First-principles data

MGGAC predicts that SnNa₂H₆ in Fm-3m, no. 225 has a mean electron mass of 0.35 m_e.
Measurements on unstrained Cu3SbS4 (I-42m) find a volume of 19.49 Å³/atom (diffraction). HSE06 predicts that famatinite Cu₃SbS₄ (-1% strain applied along the [100] axis) has a volume of 19.7 Å³/atom.
PET-OMat-S (machine-learned potential) gives TaPtZn2 in P4mm a bulk modulus of 140 GPa.
LDA predicts that AlB₃N₄ in Cm, no. 8 (+1.6% strain applied along the [100] axis) has a theoretical smallest direct gap of 2.947 eV.
r2SCAN gives TiV5Sb2 in P-4m2 a resistivity from phonons at 300 K (in the basal plane) of 104.6 μΩ cm, a resistivity from phonons at 300 K (along c) of 83.78 μΩ cm, an electron-phonon coupling constant λ of 0.715 and an electrons' mean free path at 300 K of 1.722 nm.
r2SCAN predicts that VPt in P4/mmm (-1% biaxial strain in the (001) plane) has a lowest optical phonon at the zone centre (negative if imaginary) of 174.7 cm⁻¹.
TASK gives ordered In₀.₅Ga₀.₅S₀.₇₅Se₀.₂₅ in P3m1, no. 156 (pressurized to 1.5 GPa) a theoretical band gap of 2.14 eV.
r2SCAN predicts that Co₂TiTa₃ in Fmm2, no. 42 has a density of 13.01 g/cm³, a mean distance to the nearest neighbour of 2.548 Å, a mean distance from Ta to its 15 nearest neighbours of 2.956 Å and a mean distance from Ti to its 15 nearest neighbours of 2.954 Å.